Calculated properties

According to DFT (r2SCAN), monoclinic VTaO5 (P2/m) has a minimum distance from O to its nearest neighbors of 1.720 Å and a longest O bond length in the first coordination shell of 2.106 Å.
At the DFT (PBEsol) level, CaTi4P6O24 (R-3) (+2.25% uniaxial strain along [0001]) shows an average lateral strain of -1.091 %.
At the DFT (PBE) level, monoclinic Mo6C5 (C2/m) (-0.8% biaxial strain in the (001) plane) shows a lattice parameter a of 5.321 Å, a b-axis lattice constant of 9.274 Å, a c of 5.343 Å, a ρ_calc of 8.492 g/cm3, an average nearest-neighbor distance ⟨dNN⟩ of 2.083 Å and a minimum distance from C to its nearest neighbors of 2.005 Å.
According to MACE-MPA-0+D3(BJ) (machine-learned potential), monoclinic Mn2CuAsSe4 (Cm) has an atomic volume of 22.7 Å^3/atom.
According to DFT (PBEsol), tetragonal HfSi4C5 (I-4) (remark: without LO-TO splitting) has a maximum zone-center phonon frequency (no LO-TO splitting) of 803 cm⁻¹.
At the DFT (PBE) level, LiBi (P4/mmm) (at 4 GPa) shows a mean magnitude of the group velocity on the Fermi surface of 14.97 10⁵ m/s.
At the PBEsol+D3 level, MgCdZn2O4 (P1) (P1 order with 73% unlike pairs) shows a computed energy band gap of 0.78 eV.
According to DFT (PBEsol), orthorhombic AlGa2InP4 (Amm2) (-3% biaxial strain in the (100) plane, other dimensions held) (remark: without LO-TO splitting) has a maximum zone-center phonon frequency (no LO-TO splitting) of 450 cm⁻¹.
According to PBE+D3(BJ), 1T-platinum diselenide has an atomic volume of 19.8 Å^3/atom. Experiment gives it a volume of 20.18 Å³/atom (diffraction).
According to PBEsol+D3(BJ), monoclinic In4BP3Sb2 (Cm) has an atomic volume of 24.6 Å^3/atom.
At the DFT (PBEsol) level, B2 LuIr (Pm-3m) (remark: without LO-TO splitting) shows a maximum zone-center phonon frequency (no LO-TO splitting) of 133 cm⁻¹.
According to DFT (LDA), a nanosheet of BiSbSe3 (+1% uniaxial strain along a shortest lattice vector) (remark: doubtful) has an ionization energy of 5.96 eV.
At the DFT (PBEsol) level, Al2GaBAs4 (P-42m) (-1.2% biaxial strain in the (001) plane) shows a lattice parameter a of 5.378 Å, a c of 5.540 Å, a ρ_calc of 4.499 g/cm3, an average nearest-neighbor distance ⟨dNN⟩ of 2.248 Å, a minimum distance from B to its nearest neighbors of 2.138 Å and a longest B bond length in the first coordination shell of 2.138 Å.
According to TASK, tetragonal Fe2Ge3 (P-4c2) (on the lattice of Ru2Ge3) has a highest spin magnetic moment among all atomic sites of 2.767 μ_B.
At the DFT (r2SCAN) level, monoclinic InSc2YN4 (P2/m) (+3.6% biaxial strain in the (001) plane) shows an atomic volume of 13.3 Å^3/atom.
At the DFT (PBEsol) level, monoclinic TaNi6Ir2Si3 (Pm) shows a formation energy from the elements of -0.50 eV atom⁻¹.